Calculations on AgCs3S2 (#167) with r2SCAN+rVV10 yield a volume per atom of 39.6 Å³ per atom.
Calculations on Al4GaCu3Ca2 (#115) with r2SCAN yield a volume per atom of 18.2 Å³ per atom.
Calculations on K2(H6TeO6)(SeO4) (potassium selenate tellurate) (#15) with r2SCAN yield a volume per atom of 12.3 Å³ per atom. Experiment gives it a volume of 12.38 Å³/atom (293 K, diffraction).
With r2SCAN, we obtain for Au2SiBi (#166) a volume per atom of 21.1 Å³ per atom.
With r2SCAN, we obtain for CaIrZn4 (Pmma) a volume per atom of 18.1 Å³ per atom.
Calculations on Zn2PdSr2 (#12) with r2SCAN yield a volume per atom of 26.1 Å³ per atom.
Calculations on Rh4La2GeAs3 (#115) with r2SCAN yield a volume per atom of 18.6 Å³ per atom.
Calculations on In2Ti3Mg3 (#6) with r2SCAN yield a volume per atom of 19.7 Å³ per atom.
With r2SCAN, we obtain for SnSrSi (#12) a volume per atom of 28.9 Å³ per atom.
With r2SCAN+rVV10, we obtain for ScAgTl2Cl6 (#87) a volume per atom of 26.1 Å³ per atom.
Calculations on YScAs (P4/nmm) with r2SCAN yield a volume per atom of 22.3 Å³ per atom.
Calculations on WCs6P4 (#186) with r2SCAN+rVV10 yield a volume per atom of 38.7 Å³ per atom.
With r2SCAN, we obtain for SrPdPuSe3 (Cmcm) a volume per atom of 24.9 Å³ per atom.
Calculations on Ga2TlCsBr8 (#148) with r2SCAN+rVV10 yield a volume per atom of 35.0 Å³ per atom.
With r2SCAN, we obtain for ZnCoGe (#129) a volume per atom of 13.7 Å³ per atom.
Calculations on Mg8Y3 (#166) with r2SCAN yield a volume per atom of 24.9 Å³ per atom.